Calculations on rutile NbO2 with PBEsol (remark: doubtful: it includes the strain energy of another functional's geometry) yield a heat of formation of -2.60 eV atom⁻¹. In experiments on NbO2 (P42/mnm), the formation enthalpy is -797 kJ/mol (rutile type).

With r2SCAN, we obtain for Al1 In2 Sb3 (P-3m1) a compression modulus of 58 GPa.

Calculations on ordered Mg0.6Zn0.4O (R-3m) with rigid-ion Morse (force field) yield a VRH shear modulus G of 105.4 GPa, a Hill-averaged Young's modulus of 263.8 GPa, a stiffness matrix element C11 of 320.4 GPa, a stiffness matrix element C12 of 107.7 GPa, a stiffness matrix element C13 of 101.9 GPa and a stiffness matrix element C33 of 326.4 GPa.

Calculations on Fe2 Ni1 Pt1 (Pmm2) (-1.5% biaxial strain in the (010) plane, other dimensions held) with LDA yield a net magnetization of 1.46 μB per atom.

With HSE06@PBE, we obtain for 14H-SiC (P3m1) a calculated energy band gap of 2.74 eV. As measured, SiC (α, P63mc) has a band gap of 3.0 eV (300 K).

Calculations on Ca1 Pb2 Sn1 (P4/mmm) with LDA yield a density of states within about 0.2 eV of the Fermi energy of 0.376 states/eV per atom.

With r2SCAN, we obtain for O4 Ta1 W1 (Cmmm) a density of states within about 0.2 eV of the Fermi energy of 0.402 states/eV per atom.

With PBE, we obtain for L12 Ni3Fe (Pm-3m) an a of 3.541 Å, a density of 8.671 g/cm3, an average nearest-neighbor distance of 2.504 Å, a shortest Fe–neighbor distance in the first coordination shell of 2.504 Å and a maximum first-shell bond length around iron of 2.504 Å. As measured, it has a = 3.555 Å (L1_2).

Calculations on LiHAs2O6 (R32) with SevenNet-0 (machine-learned potential) (remark: doubtful: it includes the strain energy of another functional's geometry) yield a heat of formation of -1.02 eV atom⁻¹.

With PBEsol, we obtain for ordered Sn0.1Si0.4Ge0.5 (Cm) (-0.75% uniaxial strain along [010]) an atomic volume of 22.4 Å3/atom.

Calculations on ordered Sc0.5In0.5N (P4/mmm) with MACE-MPA-0 (machine-learned potential) yield a heat of formation of -0.80 eV atom⁻¹.

With optB88-vdW, we obtain for NbTi2MoS8 (P-6m2) (+1.6% uniaxial strain along [11-20], other dimensions held) a density of states within about 0.4 eV of the Fermi energy of 0.390 states/eV per atom.

With PBE+D3(BJ), we obtain for ZnGeN2 (R-3m) a heat of formation of 0.09 eV atom⁻¹.

With PBEsol, we obtain for ordered Mg0.5Zn0.5O (P-4m2) (at 10 GPa) an atomic volume of 11.1 Å3/atom.

Calculations on Cr2 Mn2 O8 Zn1 (Cmce) with r2SCAN yield a maximum site-projected spin moment of 3.930 μ_B.

Calculations on Al1 Ga2 O6 Y1 (R3) with SevenNet-l3i5 (machine-learned potential) yield a heat of formation of -2.48 eV atom⁻¹.

With PET-MAD-S 1.6 (machine-learned potential), we obtain for ordered GaP0.375As0.25Sb0.375 (P3m1) a VRH shear modulus G of 37.98 GPa, a Hill-averaged Young's modulus of 94.59 GPa, a stiffness matrix element C11 of 113.9 GPa, a stiffness matrix element C12 of 39.57 GPa, a stiffness matrix element C13 of 27.03 GPa and a stiffness matrix element C33 of 142.4 GPa.

With PBE, we obtain for ordered Cd0.5Zn0.5SnSb2 (I-4) (-3% uniaxial strain along [100], other dimensions held) an average nearest-neighbor distance of 2.724 Å, a shortest Cd–neighbor distance in the first coordination shell of 2.808 Å and a maximum first-shell bond length around cadmium of 2.808 Å.

Calculations on 2H-WSe2 (P63/mmc) with rev-vdW-DF2 yield an average electron effective mass of 0.48 m₀.

With PBEsol, we obtain for Fe2Co2PdNi3 (Pmm2) (+1% biaxial strain in the (001) plane) a net magnetization of 1.39 μB per atom.

Calculations on ordered Hg0.25Zn0.75Se0.5Te0.5 (Pmm2) (-1% biaxial strain in the (001) plane) with PBEsol yield an atomic volume of 26.3 Å3/atom.

Calculations on ilmenite-type MgGeO3 with PET-MAD-S 1.6 (machine-learned potential) yield an atomic volume of 9.7 Å3/atom. In experiments on it, the volume is 9.67 Å³/atom (diffraction).

Calculations on YBa2Cu3O7 (Pmmm) (+3% uniaxial strain along [100]) with r2SCAN yield a maximum first-shell bond length around yttrium of 2.407 Å and a mean transverse normal strain of -0.984 %.

Calculations on ordered Ga0.5Al0.5N (P3m1) with PET-OMat-S (machine-learned potential) yield a compression modulus of 179 GPa.

With LDA, we obtain for Ba1 O2 Sn1 (P4mm) an average electron effective mass of 0.36 m₀.

With r2SCAN, we obtain for Pb2NbSnO6 (I4/m) a density of 8.783 g/cm3 and an average nearest-neighbor distance of 2.157 Å.

Calculations on rock-salt HfC (Fm-3m) (+1% biaxial strain in the (001) plane) with r2SCAN yield a density of states within about 0.2 eV of the Fermi energy of 0.130 states/eV per atom.

Calculations on Cd3HgZn2Te6 (P3m1) (at 4.5 GPa) with BLYP yield a harmonic mean of the directional hole effective masses of 0.188 m₀.

With LDA, we obtain for ferruccite (NaBF4) (Cmcm) an atomic volume of 10.6 Å3/atom. Measurements on NaBF4 (Cmcm) find a volume of 12.11 Å³/atom (diffraction).

With LDA, we obtain for ordered Sn0.25Ge0.25Si0.5O2 (Pm) (+2% biaxial strain in the (010) plane) an atomic volume of 9.2 Å3/atom.

With PW91, we obtain for O6 Pb2 Ta1 Tl1 (Fm-3m) an average electron effective mass of 0.28 m₀.

With MACE-MPA-0 (machine-learned potential), we obtain for C2 Mn5 (C2/c) (-3% biaxial strain in the (001) plane) an atomic volume of 8.7 Å3/atom. Experiment gives unstrained C2 Mn5 (C2/c) a volume of 9.66 Å³/atom (298 K, diffraction).